Simulation summary

[r²SCANh] GeS2 [P21/c], on the lattice of SiS2: theoretical VBM–CBM gap = 3.35 eV [observed: unstrained GeS2 (amorphous): optical gap 3.07 eV (298 K, Tauc gap)]
[hybrid DFT (HSE06)] tetragonal PuO2 (plutonium oxide) [I41/amd] (remark: doubtful): theoretical VBM–CBM gap = 2.36 eV [observed: PuO2 (Fm-3m): optical gap 2.8 eV (give or take 0.1, from a fit that assumes a direct gap, at room temperature, by optical absorption, on an epitaxial film)]
[hybrid DFT (HSE06)] cubic CrAg3Te4 (chromium silver telluride) [P-43m]: theoretical VBM–CBM gap = 0.00 eV
[hybrid DFT (HSE06)] Cu4MnTe4 [I-42m]: theoretical VBM–CBM gap = 0.00 eV
[DFT (r2SCAN)] cubic CsNaLaRuO6 [F-43m]: theoretical VBM–CBM gap = 0.00 eV
[hybrid DFT (HSE06)] monoclinic Ba2LaTaO6 (barium lanthanum tantalum oxide) [P21/c], [001]–[010] shear strain: +4.5%: theoretical VBM–CBM gap = 5.01 eV
[DFT-PBEsol] RuCu4Al2 [I4mm]: theoretical VBM–CBM gap = 0.00 eV
[DFT-PBEsol] CsCl-type ScAs [Pm-3m]: theoretical VBM–CBM gap = 0.00 eV [observed: ScAs (Fm-3m): band gap 0 eV (metallic, no gap)]
[HSEsol] tetragonal InAu2Sb (indium gold antimonide) [P4/mmm], ε_[100] = +1%, uniaxial: theoretical VBM–CBM gap = 0.00 eV
[hybrid DFT (HSE06)] rhombohedral Mg2ZrTiO6 (magnesium zirconium titanium oxide) [R3], (11-20) biaxial strain, ε = +1.2%: theoretical VBM–CBM gap = 5.08 eV
[TM] cubic NbOs3 intermetallic [Pm-3m]: theoretical VBM–CBM gap = 0.00 eV
[hybrid DFT (HSE06)] trigonal Ba3SrNb2O9 (barium strontium niobium oxide) [P-3m1], ε_[11-20] = +1.2%, uniaxial: theoretical VBM–CBM gap = 4.41 eV
[DFT (LDA)] orthorhombic Co6CuAg intermetallic [Pmm2]: theoretical VBM–CBM gap = 0.00 eV
[DFT (LDA)] orthorhombic Zr2PtSi2 (zirconium platinum silicide) [Immm]: theoretical VBM–CBM gap = 0.00 eV
[DFT-PBEsol] ThRhAs [F-43m], on the lattice of ThRhSb (remark: doubtful: the gap is so narrow that the bands may be crossed or inverted): theoretical VBM–CBM gap = 0.12 eV
[revTPSS] tetragonal LuZr4TiGe4 (lutetium zirconium titanium germanide) [P4/m]: theoretical VBM–CBM gap = 0.00 eV